Rh<sub>3</sub>Se<sub>8</sub> [R-3, #148]; r2SCAN; bulk modulus B<sub>0</sub> 88 GPa
Sc<sub>3</sub>MgAg<sub>4</sub> [I4/mmm, #139], no spin; r2SCAN; calculated band-gap energy 0.0 eV
MgSnAsP [I2<sub>1</sub>2<sub>1</sub>2<sub>1</sub>, #24]; r²SCANh, of the electrons alone, at long wavelengths; linear birefringence 0.102; optical refractive index 2.889
Y6RuO12 [R-3]; r2SCAN (remark: the magnetic order is undecided); net magnetization 0.1 μ_B/atom
Sc<sub>2</sub>Au<sub>3</sub>Ga<sub>5</sub> [Cmc2<sub>1</sub>, #36]; r2SCAN; net magnetization 0.0 μ_B/atom
LiLaTe<sub>2</sub> [R-3m, #166], (10-14) surface plane; r2SCAN; surface formation energy 0.3 J m⁻²
Zr<sub>6</sub>ON<sub>2</sub> [Pnnm, #58]; r2SCAN; crystallographic density D<sub>x</sub> 6.77 g/cm^3; energy above the lowest-energy combination of other phases 35 meV per atom; E<sub>coh</sub> 6.72 eV atom⁻¹; DOS(E<sub>F</sub>) 0.70 per eV per atom
NdRe<sub>2</sub>Ge<sub>2</sub> [C2/m, #12]; phonons alone in r²SCAN, at 300 K; r2SCAN electron mean free path at 300 K 5.2 nm
In<sub>2</sub>GeS [I-42d, #122]; HSE06; calculated smallest direct band-gap energy E<sub>g</sub>,dir 0.59 eV; calculated band gap with SOC 0.57 eV; crystallographic density D<sub>x</sub> 4.98 g/cm^3; energy above the lowest-energy combination of other phases 37 meV per atom
Na2HgPb [Cmcm]; r²SCAN+rVV10; crystallographic density D<sub>x</sub> 6.75 g/cm^3; energy above the lowest-energy combination of other phases 27 meV per atom; E<sub>coh</sub> 1.75 eV atom⁻¹; DOS(E<sub>F</sub>) 0.25 per eV per atom
zinc-blende BePo [F-43m]; r2SCAN; formation energy per atom -0.1 eV atom⁻¹
SrAg<sub>4</sub>Si<sub>2</sub> [Cmmm, #65]; r2SCAN; formation energy per atom -0.2 eV atom⁻¹
La5In2 [Ibam]; r²SCAN+rVV10; formation energy per atom -0.4 eV atom⁻¹
Er<sub>2</sub>Rh<sub>12</sub>Ge<sub>7</sub> [P-6, #174]; r2SCAN; crystallographic density D<sub>x</sub> 10.62 g/cm^3; energy above the lowest-energy combination of other phases -3 meV per atom; DOS(E<sub>F</sub>) 0.33 per eV per atom
InNb<sub>2</sub>S<sub>4</sub> [Imm2, #44], wavelength: 1240, thickness: 10; r²SCAN, from the optical spectrum; free-carrier plasma energy 2.26 eV
Zn<sub>2</sub>Sn<sub>2</sub>SbP<sub>3</sub> [C2, #5]; r2SCAN; net magnetization 0.0 μ_B/atom
scheelite-type BaMoO4 [I41/a]; a photodiode's simulation (drift-diffusion, with HSE06's gap and AMSET on r²SCAN's bands); bandwidth × quantum efficiency 0.00 GHz; photodiode quantum efficiency (QE) at 248 nm 0.00 %
K2Mg2Si2O7 [P-31m]; r²SCAN with the gap of HSE06, with independent particles; highest principal refractive index n<sub>max</sub> (λ → ∞) 1.65; WDD single-effective-oscillator energy E<sub>o</sub> 13.9 eV
MgF2 [Pbcn]; HSE06; calculated band-gap energy 9.7 eV [lab value: MgF2 (P42/mnm): band gap 12.4 eV (reflectance)]
LaCuS2 [P21/c]; r2SCAN; shear modulus μ 39 GPa; modulus of elasticity in tension 99 GPa
Fe<sub>3</sub>Co<sub>7</sub> [P4/mmm, #123]; r2SCAN; V/N 11 Å3/atom
Ba<sub>3</sub>Zn<sub>2</sub>P<sub>4</sub> [C2/m, #12]; Boltzmann equation in r²SCAN; proportion of κ<sub>L</sub> due to wave-like phonon tunnelling at 300 K (Boltzmann equation, r2SCAN) 5.41 %; mean relative spectral width of the phonon modes at 300 K from Boltzmann transport theory at the r²SCAN level 2.89 %
Sn2Te3 [P4/nmm]; r²SCAN+rVV10; calculated band-gap energy 0.0 eV
Tb3Mn2Co7 [R-3m]; r²SCAN+DMFT at 600 K with a fixed double counting (remark: 4f levels left out); daylight transmittance of a 10 nm film of the metal from dynamical mean-field theory 21 %; paramagnetic gap from the DMFT optics calculation 0.0 eV; conductivity spectral weight from 0 to 0.5 eV in DMFT, normalised to its band-theory value 94 %; α(5000 nm) from DMFT 27.2 per μm; DMFT-calculated reflectivity R at λ = 5000 nm 83 %; solar absorptance α<sub>s</sub> of a planar surface (DMFT) 35.8 %